Simulation summary

TaNbAs2 (Imm2), +2.4% biaxial strain in the (100) plane | GGA-PBEsol | cell volume per atom: 17.6 Å3/atom
Cd2ZnTe3 (P3m1) | MACE-MPA-0 (machine-learned potential) | cell volume per atom: 34.4 Å3/atom
Mo2Si6W (C222) | GGA-PBEsol | cell volume per atom: 13.3 Å3/atom
O2P (Fm-3m) | SCAN | cell volume per atom: 8.7 Å3/atom
Mo (Im-3m) | MS2 | cell volume per atom: 15.5 Å3/atom; vs observed: volume 15.57 Å³/atom (diffraction)
zinc-blende SiGe (F-43m) | GFN1-xTB (tight binding) | cell volume per atom: 23.1 Å3/atom
ZrO2 (Pca21) | GGA-PBEsol | cell volume per atom: 11.2 Å3/atom; vs observed: volume 11.28 Å³/atom (diffraction)
L12 Ga3Lu, +1.5% uniaxial strain along [111] | PET-OMat-S (machine-learned potential) | cell volume per atom: 19.0 Å3/atom; vs observed: unstrained Ga3Lu (Pm-3m): volume 18.11 Å³/atom (diffraction)
ordered Ga0.5Al0.5N (P3m1), +1% biaxial strain in the (0001) plane | r²SCAN | cell volume per atom: 11.1 Å3/atom
CN3Nb2Ta2 (I4/mmm), -1.5% biaxial strain in the (001) plane | r²SCAN | cell volume per atom: 10.6 Å3/atom
AlAsNi2 (Pmn21) | LDA | cell volume per atom: 12.6 Å3/atom
Cr2FeNRu (P4/mmm), -1% biaxial strain in the (110) plane | GGA-PBEsol | cell volume per atom: 10.2 Å3/atom